Simulation summary

formula & symmetry & system & functional & remark & result & measured \\
\hline
TaPt3 & P21/m & - & PBE+D3 & - & formation energy -0.7 eV/atom & - \\
orthorhombic PbHfO$_{3}$ & Pbam, #55 & - & r2SCAN+D3 & - & unit-cell parameter a 5.844 Å; length of lattice vector b 11.708 Å; c 8.160 Å & a = 5.856, b = 11.729, c = 8.212 Å (100 K, diffraction, on the paper's own axes) \\
colquiriite-type LiSrAlF$_{6}$ & - & - & vdW-DF2 & - & calculated band gap E$_{g}$ 7.0 eV & optical gap 10.4 eV (optical absorption edge) \\
CaGeO$_{3}$ perovskite & Pnma, #62 & - & r2SCAN0 & - & calculated band gap E$_{g}$ 5.3 eV & - \\
ErFeO$_{3}$ orthoferrite & - & - & BLYP & in its own antiferromagnetic order; 4f moments left out & magnetic moment per atom 0.0 Bohr magnetons per atom & - \\
β-Nb$_{3}$Br$_{8}$ & - & - & PBEsol, harmonic, on the crystal relaxed again in that & without LO-TO splitting & highest optical phonon frequency at Γ 310 cm-1 & highest zone-centre phonon 310 cm⁻¹ (300 K, polarized Raman scattering) \\
RhSi & P2$_{1}$/c, #14 & - & r2SCANh & - & volume 13 Å³ per atom & volume 13.04 Å³/atom (diffraction) \\
ordoñezite (ZnSb$_{2}$O$_{6}$) & - & - & PBE0 & - & volume 11 Å³ per atom & volume 11.19 Å³/atom (diffraction) \\
NbS$_{2}$Cl$_{2}$ & C2/m, #12 & structure relaxed with r2SCAN+rVV10 & PBE0 & it relaxed far from the starting structure & calculated E$_{g}$ (direct) 3.14 eV & - \\
rock salt BaSe & Fm$\bar{3}$m, #225 & - & revPBE & - & formation energy -2.0 eV/atom & formation enthalpy -89 kcal/mol (298.15 K) \\
Ca3Al2Si3O12 & Ia-3d & on the r2SCAN+D4 structure & DFT (r2SCAN) & of the electrons alone, at long wavelengths & optical refractive index 1.75; optical anisotropy Δn 0.000 & refractive index 1.734 (grossular garnet, at 589 nm) \\
Li$_{3}$NiCoMnO$_{6}$ & C2, #5 & - & rVV10 & - & unit-cell parameter a 5.024 Å; length of lattice vector b 8.698 Å; c 5.032 Å; β 109.57 deg & - \\